First-principles data

[PBEsol] Al2PAs (space group R3m): Debye temperature from elastic wave velocities = 442.9 K
[PBE] Al4CuPt (space group P4/mmm) (remark: without LO-TO splitting): highest phonon wavenumber at q = 0 (without LO–TO splitting) = 332 cm⁻¹
[PBEsol] ordered Al0.25In0.5Ga0.25As (space group P-42m), +1.6% axial strain along [001] at fixed cross-section: energy relative to the unstrained structure = 1.773 meV per atom, σ (uniaxial, tension positive) = 1.450 GPa
[r²SCAN+rVV10] ordered CdSe0.25Te0.75 (space group Cm) (remark: doubtful: it includes the strain energy of another functional's geometry): energy difference ΔE with respect to the Pm phase = 0.86 meV per atom
[PBEsol] Ta2W2CN (space group P2/m): computed VBM–CBM gap = 0.00 eV
[PBE+U] Sn2Au4Eu (space group I4/mcm): net magnetization = 1.01 μB/atom
[GW (G0W0@PBE)] ordered Si0.5Ge0.5 (space group P-6m2), (10-10) in-plane biaxial strain of -1.5%: computed VBM–CBM gap = 0.61 eV [expt.: Si0.5Ge0.5 (alloy, amorphous): optical gap = 1.45 eV (film, hydrogenated a-Si,Ge:H, about 50 at.% Ge, glow discharge, Tauc plot)]
[PET-OMAD-S (machine-learned potential)] LiAsSe2 (space group C2/m) (remark: without LO-TO splitting): highest phonon wavenumber at q = 0 (without LO–TO splitting) = 266 cm⁻¹
[PBEsol] ordered In0.5Ga0.5AlO3 (space group R3), (0001) in-plane biaxial strain of -1.2% (remark: doubtful): hole effective mass (harmonic mean over directions) = 1.691 mₑ
[PBE] monoclinic InGaO3 (space group C2/m): volume per atom = 12.9 Å^3/atom [expt.: InGaO3 (P63/mmc): volume = 11.42 Å³/atom (diffraction)]
[LDA] Nb2Ti3N5 (space group R-3m): E_form = -1.89 eV per atom
[r2SCAN] Sr2MnF6 (space group Cmce): net magnetization = 0.00 μB/atom
[LDA] ordered In0.75Ga0.25Te (space group P3m1) (remark: doubtful: it includes the strain energy of another functional's geometry): E_form = -0.30 eV per atom
[LDA] rocksalt lead monosulfide (remark: doubtful: the gap is so narrow that the bands may be crossed or inverted): computed VBM–CBM gap = 0.05 eV [expt.: band gap = 0.41 eV (powder, diffuse reflectance)]
[PET-OMAD-S+D3(BJ) (machine-learned potential)] ordered Hf0.75Zr0.25O2 (space group Pmm2), (100) in-plane biaxial strain of +1.5%: energy relative to the unstrained structure = 4.518 meV per atom, ⟨σ∥⟩ (tension positive) = 4.333 GPa
[HSE06@PBE] thallium tetrafluoroaluminate (space group I4/mcm): computed VBM–CBM gap = 5.33 eV
[PBE] GeSnO3 (space group Amm2): electron effective mass m* = 0.36 mₑ
[HSE06@PBE] Se2S (space group C2), biaxially strained by -3% in the (001) plane, cell otherwise fixed: computed smallest direct gap = 1.489 eV
[rigid-ion Morse (force field)] magnesium orthogermanate (space group P-3m1), -1.6% uniaxial deformation along [11-20]: energy relative to the unstrained structure = 0.881 meV per atom, σ (uniaxial, tension positive) = -1.573 GPa
[LDA] ordered PtS0.5Se1.5, 2D form, both in-plane lattice constants changed by -1% (remark: doubtful): CBM depth below vacuum = 4.16 eV
[WC] Na6CTe (space group P-6m2) (remark: doubtful: it includes the strain energy of another functional's geometry): E_form = 0.20 eV per atom
[PBE+D3(BJ)] trigonal Te (space group P3221): Hill shear modulus = 24.07 GPa, Hill-averaged Young's modulus = 59.25 GPa, energy difference ΔE with respect to the P3121 phase = 0.00 meV per atom, νH = 0.231 [expt.: shear modulus = 16.7 GPa (polycrystal, 298 K), Young's modulus = 39 GPa, Poisson's ratio = 0.33 (hexagonal)]
[PBE] rocksalt lanthanum monophosphide (space group Fm-3m), (001) in-plane biaxial strain of -2.4%: volume per atom = 26.6 Å^3/atom [expt.: unstrained LaP (Fm-3m): volume = 27.34 Å³/atom (diffraction)]
[PET-OMAD-S (machine-learned potential)] Sr2SnS4 (space group Ama2), -2% uniaxial strain along [100]: volume per atom = 26.0 Å^3/atom [expt.: unstrained Sr2SnS4 (Ama2): volume = 26.61 Å³/atom (diffraction)]
[CHGNet 0.3.0 (machine-learned potential)] ZnCu2Ni (space group P4/mmm), (001) in-plane biaxial strain of -1.6%: volume per atom = 11.8 Å^3/atom [expt.: unstrained ZnCu2Ni (P4/mmm): volume = 12.01 Å³/atom (diffraction)]
[HSE06@PBE] SnPbO2 (space group P4mm), +1% uniaxial deformation along [110]: computed VBM–CBM gap = 1.28 eV
[PET-OMat-S (machine-learned potential)] Al2Pt3Ti (space group P-3m1): lowest optical-branch frequency at the BZ center (negative for an imaginary mode) = 76.34 cm⁻¹
[optB88-vdW] ordered K1.5Na0.5SO4 (space group P-3m1), (10-10) in-plane biaxial strain of +1.2%: volume per atom = 14.7 Å^3/atom [expt.: unstrained K1.5Na0.5SO4 (P-3m1): volume = 14.59 Å³/atom (diffraction)]
[PET-OMAD-S (machine-learned potential)] Cd3S2Se (space group P3m1) (remark: without LO-TO splitting): highest phonon wavenumber at q = 0 (without LO–TO splitting) = 288 cm⁻¹
[LDA] CdHgTe2 (space group P-6m2), at 2 GPa: volume per atom = 31.3 Å^3/atom
[PBE+D3] Al6N5P (space group P-6m2) (remark: doubtful: it includes the strain energy of another functional's geometry): E_form = -0.26 eV per atom
[PBEsol] W7Ta (space group Cmmm) (remark: without LO-TO splitting): highest phonon wavenumber at q = 0 (without LO–TO splitting) = 220 cm⁻¹